Simulation summary

ordered ZnGeSb$_{1.5}$P$_{0.5}$ [C2] / HISS+SOC / calculated E$_{gap}$ 0.83 eV
Ti$_{2}$Ca$_{2}$O$_{5}$ [P4/mmm] / HSE06 / mean atomic volume 12.0 Å³ per atom
nickel titanium oxide [R32], (0001) plane strained biaxially by -1.5% / HSE06 (remark: not the ground state) / magnetic moment per atom 0.40 μ_B/atom [measured: unstrained NiTiO3 (R-3): saturation moment per atom 0.446 μB (in a saturating field, 1.5 K, pulsed-field magnetisation)]
PbPdI$_{6}$ [R$\bar{3}$m] / HSE06 / DOS within ~0.2 eV of E$_{F}$ 0.162 states/eV per atom
Bi$_{4}$AuPd$_{2}$ [R$\bar{3}$m], pressure: 3 GPa / PBEsol+DMFT / calculated E$_{gap}$ 0.00 eV
Mo$_{2}$PbSrO$_{8}$ [I$\bar{4}$], +1.6% axial strain in the [001] direction / RS-DDH / calculated E$_{gap}$ 5.04 eV
MoSr$_{3}$O$_{6}$ [C2/m], pressure: 5 GPa / PBEsol / optical transition energy (median) 7.524 eV
MgNbFeAl [F-43m], on the lattice of MgNbRuAl / PBEsol (remark: doubtful) / harmonic mean of the directional hole effective masses 0.943 mₑ
ordered Ta$_{0.25}$Nb$_{0.75}$Fe$_{2}$ [R3m], FM ordering / mBEEF (remark: doubtful: it includes the strain energy of another functional's geometry) / E$_{form}$ -0.06 eV per atom
Mg6Zn4Se2TeS7 [Pm] / PET-OMat-S (machine-learned potential) / incompressibility 52 GPa
Co$_{2}$La$_{3}$N$_{6}$ [I4/mmm] / r²SCAN / mean atomic volume 13.1 Å³ per atom
Mg7Zn [P-6m2], -1% uniaxial strain along [1-100] / HSE06 / calculated E$_{gap}$ 0.00 eV
ordered Zr$_{0.2}$Ti$_{0.8}$Te$_{2}$ [P$\bar{3}$m1] / r2SCAN-L / DOS within ~0.4 eV of E$_{F}$ 0.495 states/eV per atom
ordered SnS$_{0.5}$Se$_{0.125}$Te$_{0.375}$ [C2/m], +1% axial strain in the [001] direction / MACE-MPA-0 (machine-learned potential) / mean atomic volume 28.3 Å³ per atom
Mg2CuScS4 [I-42m] / PBEsol / E$_{form}$ -1.28 eV per atom
ordered MgSi$_{0.5}$Ge$_{0.5}$PAs [P1], ordered P1 structure with 58% unlike-atom pairs / M05-2X / calculated E$_{gap}$ 3.91 eV
Zr5C4O [R-3m] / PBEsol / elastic stiffness constant C$_{33}$ 396.1 GPa / elastic stiffness constant C$_{44}$ 154.3 GPa / VRH Poisson's ratio 0.221 / polycrystalline longitudinal elastic wave velocity v$_{l}$ 7.924 km s⁻¹ / shear sound speed (polycrystalline) 4.742 km s⁻¹ / Debye temperature Θ$_{D}$ from the average sound velocity 671.2 K
SnHgLi$_{2}$S$_{2}$Te$_{2}$ [Ama2] / PBEsol / E$_{form}$ -0.51 eV per atom
Ni$_{3}$IrTi$_{4}$ [R$\bar{3}$m] / HSE06 / E$_{form}$ -0.50 eV per atom
NiSeS [P213] / r²SCAN / a 5.764 angstrom / mass density 5.886 g/cc / mean nearest-neighbour (NN) spacing 2.293 angstrom
ordered Sn$_{0.8}$Ge$_{0.2}$Te [I4] / PET-OMAD-S (machine-learned potential) / polycrystalline shear modulus in the Voigt-Reuss-Hill approximation 20.20 GPa / E$_{VRH}$ 51.39 GPa / elastic stiffness constant C$_{11}$ 103.0 GPa / elastic stiffness constant C$_{12}$ 17.50 GPa / elastic stiffness constant C$_{13}$ -0.62 GPa / elastic stiffness constant C$_{33}$ 101.0 GPa
ordered La$_{2}$Ni$_{3}$AuSi$_{0.5}$Ge$_{3.5}$ [I$\bar{4}$2m], (001) plane strained biaxially by +2% / TM / calculated E$_{gap}$ 0.00 eV
argon [Fm$\bar{3}$m], pressure: 4.5 GPa / TM / CBM effective mass 0.49 mₑ [measured: Ar (solid, Fm-3m) at ambient pressure: electron mass 0.5 m_e (from Wannier series of Xe impurity, impurity exciton spectra)]
ordered Mg$_{0.5}$Zn$_{0.5}$S$_{0.875}$Se$_{0.125}$ [P3m1], (10$\bar{1}$0) plane strained biaxially by +1.5% / r²SCAN / calculated E$_{gap}$ 2.44 eV
AlCuNiPt [Pmmm] / LDA / mean atomic volume 12.1 Å³ per atom
AlAgSr [P$\bar{6}$2m] / PBEsol / DOS within ~0.2 eV of E$_{F}$ 0.546 states/eV per atom / polycrystalline shear modulus in the Voigt-Reuss-Hill approximation 25.31 GPa / E$_{VRH}$ 64.49 GPa / elastic stiffness constant C$_{11}$ 69.05 GPa / elastic stiffness constant C$_{12}$ 30.67 GPa / elastic stiffness constant C$_{13}$ 35.09 GPa
PbV$_{2}$BaO$_{6}$ [P4/mmm] / SevenNet-l3i5 (machine-learned potential) / mean atomic volume 12.5 Å³ per atom
K2InGaTe4 [I-4], I-4 order with 33% unlike pairs / r²SCAN / E$_{form}$ -0.82 eV per atom
TiSi4C5 [R3m] / PBEsol / lowest optical phonon frequency at Γ (imaginary shown as negative) 102.2 cm^-1
Ga$_{5}$N$_{3}$As$_{2}$ [C2] / PBEsol / mean atomic volume 15.1 Å³ per atom
SnBa$_{2}$SeS$_{6}$ [Pmn2$_{1}$] / PBEsol / calculated E$_{gap}$ 0.95 eV
BiAuSr [I4$_{1}$md] / r2SCAN+SOC (remark: doubtful: it includes the strain energy of another functional's geometry) / E$_{form}$ -0.74 eV per atom